Computed values

LDA predicts that S2 Ti1 (P-3m1) (remark: without LO-TO splitting) has a highest phonon wavenumber at q = 0 (without LO–TO splitting) of 386 cm⁻¹.
GGA-PBE predicts that BaMg2P2 (P-3m1) (-1.2% biaxial strain in the (10-10) plane) (remark: without LO-TO splitting) has a highest phonon wavenumber at q = 0 (without LO–TO splitting) of 307 cm⁻¹.
PBE+D3(BJ) predicts that Ga2 Se1 Te1 (R3m) (-1.5% (0001) biaxial strain) (remark: without LO-TO splitting) has a highest phonon wavenumber at q = 0 (without LO–TO splitting) of 299 cm⁻¹.
PET-OMAD-S+D3(BJ) (machine-learned potential) predicts that Al3 In2 N8 Sc3 (Cm) (Cm chemical order, 67% hetero-pairs) (remark: without LO-TO splitting) has a highest phonon wavenumber at q = 0 (without LO–TO splitting) of 697 cm⁻¹.
PET-OMat-S (machine-learned potential) gives Co1 Mn1 Pt2 (P3m1) (remark: not the ground state; without LO-TO splitting) a highest phonon wavenumber at q = 0 (without LO–TO splitting) of 255 cm⁻¹.
PET-OMat-S (machine-learned potential) gives a sheet of Ga2 S1 Se1 (biaxial in-plane strain ε = +1%) (remark: without LO-TO splitting) a highest phonon wavenumber at q = 0 (without LO–TO splitting) of 314 cm⁻¹.
MACE-MPA-0 (machine-learned potential) gives Al1 B1 Ga4 Sb6 (Cm) (remark: without LO-TO splitting) a highest phonon wavenumber at q = 0 (without LO–TO splitting) of 436 cm⁻¹.
In experiments on WSi2 (I4/mmm), the highest zone-centre phonon is 450 cm⁻¹ (film, Raman scattering). MACE-MPA-0 (machine-learned potential) gives C11b WSi2 (-1.6% (001) biaxial strain) (remark: without LO-TO splitting) a highest phonon wavenumber at q = 0 (without LO–TO splitting) of 420 cm⁻¹.
GGA-PBEsol gives CsCl-type NiAl (at p = 1.5 GPa) (remark: without LO-TO splitting) a highest phonon wavenumber at q = 0 (without LO–TO splitting) of 309 cm⁻¹.
GGA-PBE gives Cd1 Se2 Zn1 (Pmn21) (at the lattice parameters of CdZnS2) (remark: without LO-TO splitting) a highest phonon wavenumber at q = 0 (without LO–TO splitting) of 262 cm⁻¹.
GGA-PBE predicts that Cs2 S1 (Fm-3m) (remark: without LO-TO splitting) has a highest phonon wavenumber at q = 0 (without LO–TO splitting) of 119 cm⁻¹.
GGA-PBEsol gives Ge3Si5 (Pmm2) (+1% biaxial strain in the (001) plane) (remark: without LO-TO splitting) a highest phonon wavenumber at q = 0 (without LO–TO splitting) of 480 cm⁻¹.